HfN3TiZr (P-3m1); PET-OMAD-S (machine-learned potential); cell volume per atom 11 Å^3/atom
N2VZr (P-6); optB86b-vdW; cell volume per atom 11 Å^3/atom
MoSnW (I4/mmm), (001)-plane biaxial strain: +1%; CHGNet 0.3.0 (machine-learned potential); cell volume per atom 20 Å^3/atom
AlAs5Ga4 (I-4); PET-OMAD-S (machine-learned potential); cell volume per atom 23 Å^3/atom
thortveitite-type In2O7Si2, uniaxially strained by +2% along [001]; r2SCAN; cell volume per atom 12 Å^3/atom [expt.: unstrained In2O7Si2 (C2/m): volume = 11.89 Å³/atom (300 K, diffraction)]
HfN3NbZr (P3m1); vdW-DF3-opt1; cell volume per atom 11 Å^3/atom
Cd2GeLaSn (I4mm); r2SCAN; cell volume per atom 25 Å^3/atom
CGe4Si5 (R3m), uniaxially strained by -3% along [0001]; SevenNet-l3i5 (machine-learned potential); cell volume per atom 19 Å^3/atom